Within vdW-DF-C09, tin(II) bromide in P-3m1 is found to have an elastic constant C33 of 24.74 GPa, an elastic constant C44 of 11.50 GPa and a Poisson's ratio (Hill average) of 0.308.
Within r2SCAN, SnMgCs$_{2}$Se$_{4}$ in I-42m is found to have an elastic constant C33 of 73.84 GPa, an elastic constant C44 of 9.36 GPa, a Poisson's ratio (Hill average) of 0.265, a longitudinal speed of sound in a polycrystal of 2.846 km/s, a transverse speed of sound in a polycrystal of 1.609 km/s and an elastic Debye temperature of 165.1 K.
Within PBEsol, MgBaSi in P6$_{3}$/mmc is found to have an elastic constant C33 of 34.88 GPa, an elastic constant C44 of 31.95 GPa, a Poisson's ratio (Hill average) of 0.206, a longitudinal speed of sound in a polycrystal of 4.467 km/s, a transverse speed of sound in a polycrystal of 2.718 km/s and an elastic Debye temperature of 290.8 K.
Within PBEsol, AlGaInN$_{3}$ in P3m1 is found to have an elastic constant C33 of 360.4 GPa, an elastic constant C44 of 66.85 GPa, a Poisson's ratio (Hill average) of 0.289, a Vickers hardness (empirical estimate) of 12.44 GPa, a longitudinal speed of sound in a polycrystal of 7.001 km/s and a transverse speed of sound in a polycrystal of 3.811 km/s.
TiCaCl$_{6}$ in R-3 was studied in r2SCAN, where its elastic constant C33 equals 44.01 GPa, its elastic constant C44 equals 20.73 GPa, its Poisson's ratio (Hill average) equals 0.232, its longitudinal speed of sound in a polycrystal equals 4.028 km/s, its transverse speed of sound in a polycrystal equals 2.378 km/s and its elastic Debye temperature equals 267.3 K.
Within r2SCAN, Ti2WCo6Ni3 in R3m is found to have an elastic constant C33 of 473.4 GPa, an elastic constant C44 of 111.2 GPa, a Poisson's ratio (Hill average) of 0.284, a longitudinal speed of sound in a polycrystal of 6.491 km/s, a transverse speed of sound in a polycrystal of 3.566 km/s and an elastic Debye temperature of 528.2 K.
Within PBEsol, ordered Zr$_{0.5}$Hf$_{0.5}$Ga$_{2}$ in P6/mmm is found to have an elastic constant C33 of 162.6 GPa, an elastic constant C44 of 84.89 GPa, a Poisson's ratio (Hill average) of 0.251, a longitudinal speed of sound in a polycrystal of 4.984 km/s, a transverse speed of sound in a polycrystal of 2.876 km/s and an elastic Debye temperature of 369.0 K.
Ni12InSi3 in P4/mmm was studied in PBEsol, where its elastic constant C33 equals 311.1 GPa, its elastic constant C44 equals 128.2 GPa, its Poisson's ratio (Hill average) equals 0.302, its longitudinal speed of sound in a polycrystal equals 6.422 km/s, its transverse speed of sound in a polycrystal equals 3.418 km/s and its elastic Debye temperature equals 513.0 K.
Lu$_{2}$Sr$_{3}$O$_{5}$Te in P4/mmm was studied in PBEsol, where its elastic constant C33 equals 103.9 GPa, its elastic constant C44 equals 28.09 GPa, its Poisson's ratio (Hill average) equals 0.311, its longitudinal speed of sound in a polycrystal equals 4.417 km/s, its transverse speed of sound in a polycrystal equals 2.312 km/s and its elastic Debye temperature equals 291.1 K.
CoLiNa$_{2}$H$_{6}$ in P-3m1 was studied in LDA, where its elastic constant C33 equals 78.89 GPa, its elastic constant C44 equals 8.21 GPa, its Poisson's ratio (Hill average) equals 0.206, its longitudinal speed of sound in a polycrystal equals 4.913 km/s, its transverse speed of sound in a polycrystal equals 2.989 km/s and its elastic Debye temperature equals 459.9 K.
Within PBEsol, GaTiBr$_{6}$ in R-3 is found to have an elastic constant C33 of 62.30 GPa, an elastic constant C44 of 24.58 GPa, a Poisson's ratio (Hill average) of 0.195, a longitudinal speed of sound in a polycrystal of 3.322 km/s, a transverse speed of sound in a polycrystal of 2.045 km/s and an elastic Debye temperature of 226.9 K.
NbTiN in P4/nmm was studied in r2SCAN, where its elastic constant C33 equals 261.4 GPa, its elastic constant C44 equals 53.90 GPa, its Poisson's ratio (Hill average) equals 0.320, its longitudinal speed of sound in a polycrystal equals 7.008 km/s, its transverse speed of sound in a polycrystal equals 3.603 km/s and its elastic Debye temperature equals 510.9 K.
Within PBEsol, Nb$_{3}$TiB$_{2}$Sn$_{2}$ in P3m1 is found to have an elastic constant C33 of 261.9 GPa, an elastic constant C44 of 119.4 GPa, a Poisson's ratio (Hill average) of 0.262, a longitudinal speed of sound in a polycrystal of 5.949 km/s, a transverse speed of sound in a polycrystal of 3.377 km/s and an elastic Debye temperature of 444.6 K.
HgRh$_{3}$La$_{2}$ in R-3m was studied in PBEsol, where its elastic constant C33 equals 219.1 GPa, its elastic constant C44 equals 31.77 GPa, its Poisson's ratio (Hill average) equals 0.358, its longitudinal speed of sound in a polycrystal equals 4.076 km/s, its transverse speed of sound in a polycrystal equals 1.915 km/s and its elastic Debye temperature equals 238.4 K.
Within HSE06+D3, PbCa$_{2}$Br$_{6}$ in P-31m is found to have an elastic constant C33 of 11.43 GPa, an elastic constant C44 of 3.05 GPa and a Poisson's ratio (Hill average) of 0.273.
yttrium titanium tantalate in P-31c was studied in PBEsol, where its elastic constant C33 equals 186.8 GPa, its elastic constant C44 equals 80.26 GPa, its Poisson's ratio (Hill average) equals 0.301, its longitudinal speed of sound in a polycrystal equals 6.555 km/s, its transverse speed of sound in a polycrystal equals 3.497 km/s and its elastic Debye temperature equals 503.7 K.
zirconium diselenide in P6$_{3}$mc was studied in rVV10, where its elastic constant C33 equals 41.10 GPa, its elastic constant C44 equals 6.50 GPa and its Poisson's ratio (Hill average) equals 0.275.
ordered Zr$_{0.25}$Ti$_{0.75}$Se$_{2}$ in R-3m was studied in HSE06+D3(BJ), where its elastic constant C33 equals 62.42 GPa, its elastic constant C44 equals 7.59 GPa and its Poisson's ratio (Hill average) equals 0.284.
Within r2SCAN, WNiAs$_{2}$ in P6$_{3}$/mmc is found to have an elastic constant C33 of 294.6 GPa, an elastic constant C44 of 127.8 GPa, a Poisson's ratio (Hill average) of 0.272, a longitudinal speed of sound in a polycrystal of 5.265 km/s, a transverse speed of sound in a polycrystal of 2.948 km/s and an elastic Debye temperature of 394.3 K.
Cd$_{4}$HfSc$_{3}$ in P4/mmm was studied in r2SCAN, where its elastic constant C33 equals 98.48 GPa, its elastic constant C44 equals 67.15 GPa and its Poisson's ratio (Hill average) equals 0.310.
GaZnCr$_{4}$ in P4/nmm was studied in PBEsol (remark: not the ground state; doubtful), where its elastic constant C33 equals 260.8 GPa, its elastic constant C44 equals 79.82 GPa, its largest spin moment on one atom equals 1.190 μB, its Poisson's ratio (Hill average) equals 0.283, its longitudinal speed of sound in a polycrystal equals 6.223 km/s and its transverse speed of sound in a polycrystal equals 3.422 km/s.
Within BEEF-vdW, carbon dioxide in P4$_{2}$/mnm (pressure: 4 GPa) is found to have an elastic constant C33 of 36.31 GPa, an elastic constant C44 of 13.37 GPa and a Poisson's ratio (Hill average) of 0.390. Experimentally, CO2 (Pa-3) at ambient pressure has a Poisson's ratio of 0.26 (80 K).
Within r2SCAN, Ca4Au3Sb in I4/mmm is found to have an elastic constant C33 of 87.67 GPa, an elastic constant C44 of 25.60 GPa, a Poisson's ratio (Hill average) of 0.286, a longitudinal speed of sound in a polycrystal of 3.447 km/s, a transverse speed of sound in a polycrystal of 1.888 km/s and an elastic Debye temperature of 215.0 K.
Al$_{2}$HgTe$_{4}$ in P-42m was studied in PBEsol, where its elastic constant C33 equals 44.23 GPa, its elastic constant C44 equals 19.57 GPa, its Poisson's ratio (Hill average) equals 0.290, its longitudinal speed of sound in a polycrystal equals 3.112 km/s, its transverse speed of sound in a polycrystal equals 1.692 km/s and its elastic Debye temperature equals 177.5 K.
Within PBEsol, Sc5OsPd4 in P4/mmm is found to have an elastic constant C33 of 190.1 GPa, an elastic constant C44 of 54.95 GPa, a Poisson's ratio (Hill average) of 0.326, a longitudinal speed of sound in a polycrystal of 5.001 km/s, a transverse speed of sound in a polycrystal of 2.542 km/s and an elastic Debye temperature of 329.1 K.
Cu$_{4}$Pt$_{5}$Rh in P4/mmm was studied in r2SCAN, where its elastic constant C33 equals 254.1 GPa, its elastic constant C44 equals 92.52 GPa, its Poisson's ratio (Hill average) equals 0.357, its longitudinal speed of sound in a polycrystal equals 4.450 km/s, its transverse speed of sound in a polycrystal equals 2.101 km/s and its elastic Debye temperature equals 294.3 K.
Within PBEsol, Sc$_{4}$CAs$_{2}$ in I4/mmm is found to have an elastic constant C33 of 223.0 GPa, an elastic constant C44 of 33.52 GPa, a Poisson's ratio (Hill average) of 0.268, a longitudinal speed of sound in a polycrystal of 6.164 km/s, a transverse speed of sound in a polycrystal of 3.468 km/s and an elastic Debye temperature of 437.1 K.
Within PBEsol, W$_{4}$C$_{3}$ in R-3m is found to have an elastic constant C33 of 548.9 GPa, an elastic constant C44 of 158.9 GPa, a Poisson's ratio (Hill average) of 0.309, a longitudinal speed of sound in a polycrystal of 5.793 km/s, a transverse speed of sound in a polycrystal of 3.044 km/s and an elastic Debye temperature of 453.2 K.
AlCuSiTe$_{4}$ in I-4 was studied in r2SCAN, where its elastic constant C33 equals 55.01 GPa, its elastic constant C44 equals 32.60 GPa, its Poisson's ratio (Hill average) equals 0.247, its longitudinal speed of sound in a polycrystal equals 3.593 km/s, its transverse speed of sound in a polycrystal equals 2.082 km/s and its elastic Debye temperature equals 222.0 K.
Within r2SCAN, Mg3N2 in P63/mmc is found to have an elastic constant C33 of 226.7 GPa, an elastic constant C44 of 92.13 GPa, a Poisson's ratio (Hill average) of 0.224, a longitudinal speed of sound in a polycrystal of 9.194 km/s, a transverse speed of sound in a polycrystal of 5.485 km/s and an elastic Debye temperature of 779.6 K.
Within r2SCAN, Fe$_{2}$MnTa$_{3}$ in P4/mmm is found to have an elastic constant C33 of 350.0 GPa, an elastic constant C44 of 85.83 GPa, a Poisson's ratio (Hill average) of 0.311, a longitudinal speed of sound in a polycrystal of 5.062 km/s, a transverse speed of sound in a polycrystal of 2.649 km/s and an elastic Debye temperature of 362.6 K.
AgSrSb in P-6m2 was studied in PBEsol, where its elastic constant C33 equals 57.58 GPa, its elastic constant C44 equals 24.13 GPa, its Poisson's ratio (Hill average) equals 0.251, its longitudinal speed of sound in a polycrystal equals 3.766 km/s, its transverse speed of sound in a polycrystal equals 2.170 km/s and its elastic Debye temperature equals 236.7 K. Experiment gives AgSrSb (P63/mmc) a longitudinal speed of sound of 3.803 km/s (polycrystal, 295 K, ultrasonic pulse), a transverse speed of sound of 2.236 km/s (polycrystal, 295 K, ultrasonic pulse) and a Debye temperature of 243 K (polycrystal, from elastic constants, from room-temperature ultrasonic sound velocities).